Simulation summary

We ran r²SCAN on tetragonal ZnGeP2 (space group I-42d) (on the lattice of ZnGeAs2) and found that its lowest Γ-point phonon frequency excluding acoustic modes (imaginary reported as negative) is 101.8 cm⁻¹.
We ran BLYP on rock-salt BaO (space group Fm-3m) and found that its volume per atom is 22.8 Å^3/atom.
We ran PET-OMat-S+D3(BJ) (machine-learned potential) on InGaTe2I2 (space group P1) and found that its volume per atom is 36.3 Å^3/atom.
When monoclinic SnPb3S4 (space group C2/m) (-0.75% biaxial strain in the (001) plane) is calculated with GGA-PBEsol, the volume per atom is 24.9 Å^3/atom.
We ran optB88-vdW on tetragonal In2Pd (space group I4/mcm) (+1.6% biaxial strain in the (100) plane, other dimensions held) (remark: doubtful) and found that its electronic density of states near the Fermi level (within about 0.2 eV) is 0.387 states/eV per atom.
When Pb2SnSe3 (space group Immm) is calculated with MACE-MPA-0 (machine-learned potential), the volume per atom is 29.4 Å^3/atom.
When tetragonal PbSe2 (space group I4/mcm) (-0.75% biaxial strain in the (001) plane) is calculated with PET-MAD-S 1.6 (machine-learned potential), the volume per atom is 27.2 Å^3/atom.
When tetragonal Ca2LiSbO (space group P4/mmm) is calculated with MACE-MPA-0 (machine-learned potential), the lowest Γ-point phonon frequency excluding acoustic modes (imaginary reported as negative) is 108.2 cm⁻¹.
When orthorhombic Ga2In2N3As (space group Pmm2) (+2.4% biaxial strain in the (010) plane) is calculated with GGA-PBEsol (remark: without LO-TO splitting), the maximum zone-center phonon frequency (no LO-TO splitting) is 529 cm⁻¹.
When MgTe (space group F-43m) is calculated with DFT-LDA, the volume per atom is 33.1 Å^3/atom. In experiments on MgTe (P63mc), the volume is 32.42 Å³/atom (diffraction).
When RbMgTlF4 (space group I4mm) is calculated with r²SCAN, the lowest Γ-point phonon frequency excluding acoustic modes (imaginary reported as negative) is 52.62 cm⁻¹, the orientationally averaged electronic relative permittivity ε_r,∞ is 2.624, the static refractive index n(0) averaged over directions is 1.620 and the birefringence Δn (n_e − n_o) is -0.055.
We ran HSE on Hf2RhZn (space group Fm-3m) and found that its volume per atom is 17.8 Å^3/atom.
We ran PET-OMat-S+D3(BJ) (machine-learned potential) on In2IBr (space group P-1) and found that its volume per atom is 39.2 Å^3/atom.
When ZrPtNi4 (space group F-43m) is calculated with HSE, the volume per atom is 12.6 Å^3/atom.
When PbGeSi2O8 (space group Immm) is calculated with r²SCAN, the electron band mass is 0.27 m₀.
We ran r²SCAN on rhombohedral GaScRb2Br6 (space group R-3) (remark: doubtful) and found that its electron band mass is 1.14 m₀.